* YB2C (Pbam), (100)-oriented surface, 13.4 Å film: PBEsol surface formation energy 2.6 J m⁻²
* In4GaAs5 (R3m), (11-20) surface, 6.4 Å film: HSE06 calculated minimum vertical band gap 1.339 eV [measured: In0.8Ga0.2As (alloy, zinc blende, F-43m): band gap 0.51 eV (film, 300 K, photoluminescence)]
* Y8ZnAl2 (C2/m): HISS calculated bandgap 0.0 eV
* Ba2MgAl2As4 (C2/m), (010)-oriented surface, 4.0 Å film: r²SCAN+rVV10 calculated minimum vertical band gap 1.645 eV
* Ba2CdP2 (Cmc2_1): PBEsol bulk modulus K 43 GPa
* ThIrBi, (110)-oriented slab, about 7 Å thick, with La for the outermost Th: HSE06 (remark: doubtful: this k-mesh is coarse for a metal) electron work function 3.3 eV
* GaSF (Pnnm), sheet, 4 layers: HISS CBM depth below vacuum 4.5 eV
* NpAsS (P4/nmm), neutral H_i defect, 24-atom cell, from the pure elements: PBEsol defect formation energy 0.9 eV
* Cu3In2 (P-3m1), (0001)-oriented surface, 16.1 Å film: r²SCAN near-Fermi-level density of states (DOS, window half-width ≈ 0.2 eV) 0.341 states/eV per atom
* TiCr2 (Fd-3m), Ta substituting for Cr, 1 in 16: r²SCAN near-Fermi-level density of states (DOS, window half-width ≈ 0.4 eV) 0.660 states/eV per atom
* Pt4Zn3Ga (I4/mmm), (100)-oriented surface, 8.0 Å film: PET-OMat-S (machine-learned potential) surface formation energy 1.3 J m⁻²
* Zr3Ti3GaBi2 (P-62m): rSCAN formation energy per atom -0.5 eV atom⁻¹
* Ti4CuGa5 (P4/m): PBEsol bulk modulus K 128 GPa
* ordered Mg0.25Zn0.75O (I4/mmm), neutral V_Mg defect, 40-atom cell, from the pure elements: PBEsol defect formation energy 6.8 eV
* AlB2-type ScB₂, Na dopant on a Sc site, sublattice concentration 1/8: LAK (remark: doubtful: it includes the strain energy of another functional's geometry) energy of substitution 3.8 eV
* Sc3AlO (Pm-3m), Ga_Al defect, 1 in 8: HSE06 near-Fermi-level density of states (DOS, window half-width ≈ 0.4 eV) 0.550 states/eV per atom